* Ge3Si (space group R3m): SevenNet-0 (machine-learned potential) volume per atom 22.6 Å³ per atom
* Fe3Al (space group Fm-3m): LDA volume per atom 11.0 Å³ per atom
* alpha-germanium telluride (space group R3m): PBEsol volume per atom 26.0 Å³ per atom; vs experiment: GeTe (Fm-3m): volume = 26.81 Å³/atom (diffraction)
* YRu2Si2 (space group I4/mmm): PBE volume per atom 16.8 Å³ per atom